Simulation summary

formula  symmetry  method  remark  result  lab value
MnAlN₂  I4̄2d  r2SCAN  the magnetic order is undecided  largest atomic moment 3.08 μB; magnetisation 0.00 T  -
Co₂Ir₃Zn₃  P6̄m2  r2SCAN  -  largest atomic moment 2.15 μB; magnetisation 0.60 T; size of the spin polarisation at Fermi level 26 %; lead of parallel spins over the best other order 14 meV per magnetic atom  -
Cr₂₃OsO₇₂  Pm  r2SCAN+rVV10  the magnetic order is undecided  largest atomic moment 0.41 μB; magnetisation 0.02 T  -
BaScN₃  Cmme  r2SCAN+rVV10  -  largest atomic moment 0.24 μB; magnetisation 0.00 T; lead of parallel spins over the best other order -65 meV per magnetic atom  -
cobalt(III) phosphate (CoPO₄)  Cmcm  r2SCAN  -  largest atomic moment 2.92 μB; magnetisation 0.00 T; lead of parallel spins over the best other order -39 meV per magnetic atom  CoPO4 (Pnma): ordered moment = 3.1 μB (for Co, neutron powder diffraction)
Ti₂TcFe  R3̄m  r2SCAN  the magnetic order is undecided  largest atomic moment 1.76 μB; magnetisation 0.00 T; size of the spin polarisation at Fermi level 0.00 %; lead of parallel spins over the best other order 0.0 meV per magnetic atom  -
LaCoSi₂  Cmcm  r2SCAN  the magnetic order is undecided  largest atomic moment 0.55 μB; magnetisation 0.00 T; size of the spin polarisation at Fermi level 0.00 %; lead of parallel spins over the best other order -2 meV per magnetic atom  -
Mn4Ge3Si  R3  r2SCAN  the magnetic order is undecided  largest atomic moment 2.54 μB; magnetisation 1.01 T; size of the spin polarisation at Fermi level 9 %; lead of parallel spins over the best other order 3 meV per magnetic atom  -
Ni₄GeO₆  Pmma  r2SCAN+U  -  largest atomic moment 1.69 μB; magnetisation 0.00 T; lead of parallel spins over the best other order -75 meV per magnetic atom  -
TiNb₁₀VB₂₄  P6̄m2  r2SCAN  -  largest atomic moment 0.83 μB; magnetisation 0.00 T; size of the spin polarisation at Fermi level 0.00 %; lead of parallel spins over the best other order -12 meV per magnetic atom  -
Co₃FeNbTe₄  Cm  r2SCAN  -  largest atomic moment 2.84 μB; magnetisation 0.00 T; size of the spin polarisation at Fermi level 0.00 %; lead of parallel spins over the best other order -56 meV per magnetic atom  -
Zr₄Fe₇Si  R3̄m  r2SCAN  the magnetic order is undecided  largest atomic moment 2.51 μB; magnetisation 0.76 T; size of the spin polarisation at Fermi level 13 %; lead of parallel spins over the best other order 3 meV per magnetic atom  -